First-principles data

With DFT (PBE), we obtain for Ag on the Rh site (14-fold site) in Li₂ZrRh₄Bi (R-3m) (doped with 25% silver) a lattice parameter a of 4.448 Å, a c of 23.39 Å, a mean distance between the dopant and its 14 nearest neighbours of 3.049 Å and a volume change per atom of 6.683 %.
Calculations on AgCuIn4 (I422) with DFT (PBEsol) yield a lattice parameter a of 6.760 Å, a c of 5.334 Å, a ρ_calc of 8.593 g/cm³, a mean nearest-neighbour (NN) spacing of 2.806 Å and a shortest interatomic contact of 2.667 Å.
With DFT (r2SCAN), we obtain for Hg₂ZnTe₃ (C2) a lattice parameter a of 7.396 Å, a cell parameter along the b axis of 4.869 Å and a c of 10.33 Å.
Calculations on Ag6AlBi (Pmm2) with DFT (PBE) yield a lattice parameter a of 4.707 Å, a cell parameter along the b axis of 6.519 Å and a c of 5.027 Å.
With DFT (r2SCAN), we obtain for Sn substituting for Hf in ε-HfH2 (I4/mmm) (1 in 16) a lattice parameter a of 3.464 Å, a c of 4.398 Å, a mean distance between the dopant and its 8 nearest neighbours of 2.390 Å and a volume change per atom of 2.757 %.
With DFT (PBEsol), we obtain for B on the Si site (site 3 of 5) in Si₅C₄Ge (Cm) (1 of 15 replaced) a lattice parameter a of 10.72 Å, a cell parameter along the b axis of 3.113 Å, a c of 7.983 Å, a mean distance between the dopant and its 3 nearest neighbours of 1.723 Å and a volume change per atom of -2.367 %.
Calculations on In₂GaTe₂Se (P3m1) with DFT (r2SCAN) yield a lattice parameter a of 4.253 Å, a c of 10.40 Å, a ρ_calc of 6.457 g/cm³, a mean nearest-neighbour (NN) spacing of 2.968 Å and a shortest interatomic contact of 2.878 Å.
In the lab, Cu2SnS3 (Cc) shows a = 6.653, b = 11.537, c = 6.665 Å (single crystal, single-crystal X-ray diffraction, on the paper's own axes). Calculations on dicopper tin trisulfide (Cc) with DFT (r2SCAN) yield a lattice parameter a of 6.642 Å, a cell parameter along the b axis of 11.50 Å, a c of 6.665 Å and a β (conventional cell) of 109.7 degrees.